First-principles data

crystal, symmetry, system, functional, remark, result, experiment
gray tin (tin), -, +0.75% biaxial strain in the (001) plane, LDA, -, "density of states within about 0.2 eV of the Fermi energy 0.059 states/eV per atom; strain energy 0.849 meV atom⁻¹; average in-plane normal stress (+ tensile, − compressive) 0.490 GPa", -
SrPbAsBr, Pmm2, -, PBE+D3(BJ), -, calculated energy band gap 0.3 eV, -
Rh2Co4Ni, Imm2, -2.4% biaxial strain in the (100) plane, optB86b-vdW, -, total magnetic moment per atom 1.1 μ_B/atom, -
yttrium scandium nitride YSc2N3, P4/mmm, -, PET-MAD-S 1.6 (machine-learned potential), -, mean atomic volume 13 A^3/atom, -
Mo3ReS6Se2, P3m1, -, LDA, -, largest atomic spin magnetic moment 0.005 Bohr magnetons, -
intermetallic TiMoCo4, F-43m, -, PBE, doubtful: it includes the strain energy of another functional's geometry, formation energy per atom -0.1 eV/atom, -
Sc2CrSiN4, P-6m2, -, PW91, doubtful: it includes the strain energy of another functional's geometry, formation energy per atom -0.8 eV/atom, -
TlInS2-II, R-3m, +2.25% shear strain between [0001] and [11-20], PBE, -, calculated minimum direct band gap 1.130 eV, "unstrained TlInS2 (layered, C2/c): smallest direct gap = 2.58 eV (10 K, absorption and reflection spectroscopy)"
lead carbide PbC3, P-4m2, -, PBE, -, D_calc 8.215 g/cm³; mean distance to the closest neighbouring atom 1.867 Å; a 2.733 Å; unit cell dimension c 6.582 Å; average distance from the Pb site to its 4 nearest neighbors 2.733 Å, -
B20 iron monosilicide, -, -, r²SCAN, -, polycrystalline Poisson's ratio ν (Hill average) 0.222; longitudinal wave speed c_L in a polycrystal 8.473 km/s; polycrystalline shear wave velocity 5.068 km/s; elastic Debye temperature θ_D 758.1 K, "Debye temperature = 680 K (single crystal, from elastic constants, from measured low-temperature elastic constants)"
PtIrGeSi, Pmn21, -, PET-OMat-S (machine-learned potential), -, formation energy per atom -0.6 eV/atom, -
intermetallic Be5Sc, P6/mmm, -, PBE, -, density of states within about 0.2 eV of the Fermi energy 0.253 states/eV per atom, -
zirconium titanium vanadium silicide ZrTi2VSi4, Pmm2, on the lattice of TaTi2VSi4, BLYP, "doubtful: the k-mesh, or the interpolation on it, may be too coarse", density of states within about 0.2 eV of the Fermi energy 0.617 states/eV per atom, -
CdZnTe2, P-4m2, +2.4% biaxial strain in the (110) plane, PBEsol, -, frequency of the lowest Γ-point optical mode (negative values denote imaginary frequencies) 42.36 1/cm, -
GeSi2O6, C2, "+2.4% biaxial strain in the (001) plane, other dimensions held", rigid-ion Morse (force field), -, "strain energy 3.552 meV atom⁻¹; average in-plane normal stress (+ tensile, − compressive) 1.627 GPa", -
intermetallic LiCaAgAl, F-43m, at 2.5 GPa, r²SCAN, -, calculated energy band gap 0.0 eV, -
WMo2N3, Cmc21, -, PBEsol, -, density of states within about 0.4 eV of the Fermi energy 0.453 states/eV per atom, -
MnPbSTe, R3m, -, PBEsol, not the ground state, formation energy per atom -0.3 eV/atom, -
aluminum arsenide (AlAs), F-43m, on the lattice of AlP, PBE, -, average electronic part of the relative permittivity 9.014; orientationally averaged refractive index in the long-wavelength limit 3.002; optical anisotropy Δn (n_e − n_o) 0.000, "unstrained AlAs (F-43m): electronic permittivity = 8.16; unstrained AlAs (zincblende, F-43m): refractive index = 3.2 (298 K)"
copper(I) iodide (CuI), -, ultrathin sheet, LDA (VWN), doubtful, directional harmonic mean hole mass ⟨1/m_h*⟩⁻¹ 0.742 m_e, -
intermetallic KTl2Bi, Fm-3m, -, PBE, without LO-TO splitting, maximum zone-center phonon frequency (no LO-TO splitting) 114 1/cm, -
Cd2SeS, P-4m2, "+2% uniaxial strain along [100], other dimensions held", Stillinger-Weber (force field), -, strain energy 3.431 meV atom⁻¹; uniaxial stress (tension positive) 2.066 GPa, -
CdI2-type hafnium disulfide, -, -, PBE+D3(BJ), -, calculated minimum direct band gap 1.785 eV, -
SiSn, R-3m, -, vdW-DF-cx, -, mean atomic volume 27 A^3/atom, -